Calculated properties

According to SevenNet-l3i5 (machine-learned potential), Fe₂CeSi₂ (space group I4/mmm) (remark: without LO-TO splitting) has an ω_max(Γ) of 399 cm⁻¹. According to hybrid DFT (HSE06), SnSrS₂ (space group Pmc2₁) has a calculated E_gap of 0.6 eV. According to DFT (r2SCAN), LaSi₂NbO₈ (space group I4̄m2) (remark: without LO-TO splitting) has an ω_max(Γ) of 1050 cm⁻¹. According to DFT (r2SCAN), palmierite-type V₂Sr₃O₈ ((0001) plane strained biaxially by -2.4%) has an average volume per atom of 14 A^3/atom. Experiment gives unstrained V2Sr3O8 (R-3m) a volume of 14.10 Å³/atom (diffraction). According to PET-OMat-S (machine-learned potential), Ag₃CuGe₂Se₂Te₄ (space group P1) has a bulk elastic modulus of 43 GPa. At the DFT (r2SCAN) level, PbZnBa₂ (space group Fm3̄m) shows a density of 6.089 g cm⁻³, a mean nearest-neighbour distance of 3.646 Å, an a of 8.420 Å and a mean bond length between the Pb site and its 8 nearest neighbours of 3.646 Å. According to DFT (r2SCAN), AgCa₂O₆I (space group R3) (+3% uniaxial strain parallel to [11̄00]) has a mean long-wavelength refractive index of 1.942. According to hybrid DFT (HSE06), Zn₄CuPdLa₂ (space group Amm2) has a N(E) within ~0.2 eV of EF of 0.328 states/eV per atom.